First-principles data

A 2D sheet of HfTiMoS6 was studied in r²SCAN (remark: doubtful), where its work function equals 5.79 eV.
Within LDA, GeSi5 (space group Cmc21) is found to have a volume of 21.4 Å³ per atom.
Within optB88-vdW, Mg2Cu5 (space group I4/mmm) (biaxial ε_∥ = -1.5%, (001) plane) is found to have a density of states within about 0.2 eV of the Fermi level of 0.311 states/eV per atom.
wurtzite GaN (space group P63mc) (biaxial ε_∥ = +3%, (0001) plane) was studied in SevenNet-l3i5 (machine-learned potential), where its volume equals 12.3 Å³ per atom. In experiments on unstrained GaN (P63mc), the volume is 11.52 Å³/atom (diffraction).
Within revTPSS, LiAg2 (space group P2/m) (uniaxial strain ∥ [010]: +1.5%) is found to have a density of states within about 0.2 eV of the Fermi level of 0.254 states/eV per atom.
zinc-blende GaAs (space group F-43m) (biaxial ε_∥ = +2.4%, (110) plane) was studied in r²SCAN, where its volume equals 23.7 Å³ per atom. Experiment gives unstrained GaAs (F-43m) a volume of 22.59 Å³/atom (diffraction).
ordered Sn0.5Si0.5O2 (space group I-4) was studied in GW (G0W0 from PBE), where its theoretical band gap equals 5.96 eV.
Within GGA-PBEsol, ordered MnSe0.5Te0.5 (space group Cm) (biaxial ε_∥ = +1%, (010) plane) is found to have a net magnetic moment of 0.00 μB per atom.
hexagonal close-packed Tc (uniaxial strain ∥ [1-100]: +2.4%) was studied in GGA-PBEsol (remark: without LO-TO splitting), where its highest zone-center phonon frequency equals 143 cm⁻¹.
Within r²SCAN+rVV10, MoSeTe (space group P-6m2) (+1.5% shear strain between [11-20] and [0001]) (remark: without LO-TO splitting) is found to have a highest zone-center phonon frequency of 341 cm⁻¹.
In2Ga3AlP6 (space group P3m1) was studied in GGA-PBE, where its hole mass (harmonic mean over directions) equals 0.247 m_e.
Within GGA-PBEsol, In4NPAs2 (space group Cm) (remark: without LO-TO splitting) is found to have a highest zone-center phonon frequency of 451 cm⁻¹.